Simulation summary

Q: What does DFT (LDA) give for ThSe3 (thorium selenide) (space group P21/m)?
A: The E_form is -1.33 eV/atom.

Measurements on bulk ThOS (P4/nmm) find a band gap of 2.22 eV (single crystal, single-crystal optical absorption).
Task: estimate the DFT (r2SCAN) result for the (100) surface of ThOS (space group P4/nmm) (7.9 Å film).
Answer: calculated lowest direct band-gap energy E_dir 2.597 eV

Task: estimate the DFT (r2SCAN) result for Pb3STe2 (space group I4/mmm).
Answer: harmonic average of the effective mass of holes over crystal directions 0.131 m₀

Task: estimate the DFT-PBEsol result for the (11-20) surface of InGaAl2P4 (space group R3m) (9.8 Å film).
Answer: electron affinity 4.54 eV

Task: estimate the DFT-PBE result for the V_Zn[0] defect in ZnSiN2 (space group P3m1) (36 atoms/cell) (remark: doubtful).
Answer: M_tot per cell 0.222 μ_B and highest spin moment of any atom 0.050 μ_B

Q: What does DFT-PBEsol give for the (110) surface of InAl3 intermetallic (space group Pmmm) (9.6 Å thick film) (remark: doubtful: it includes the strain energy of another functional's geometry)?
A: The surface energy γ is 0.66 J/m2.

Q: What does PET-OMAD-S (machine-learned potential) give for the Sn_Ge defect (next to 4 Ge) in SiGe (space group R-3m) (substitution level 1/16)?
A: The substitutional energy is 0.42 eV.

Task: estimate the PET-OMat-S (machine-learned potential) result for the V_Hf[0] defect (site 1 of 2) in BaSr2Hf3O9 (barium strontium hafnium oxide) (space group P4/mmm) (relative to the pure elements, supercell of 30 atoms).
Answer: energy of formation 16.51 eV

Q: What does DFT (r2SCAN) give for the (001) surface of PdNiSi2 (space group P21/m) (11.7 Å film)?
A: The N(E) within ~0.2 eV of EF is 0.383 states/eV per atom.

Task: estimate the DFT (r2SCAN) result for InAlO3 (indium aluminum oxide) (space group R3m).
Answer: V/N 10.9 Å^3/atom

Task: estimate the PET-MAD-S 1.6 (machine-learned potential) result for V2N (vanadium nitride) (space group I41/amd).
Answer: V/N 10.5 Å^3/atom

Task: estimate the r2SCAN+D3(BJ) result for a 2D sheet of BiTeI (space group P3m1) (1 layer thick).
Answer: E_form -0.45 eV/atom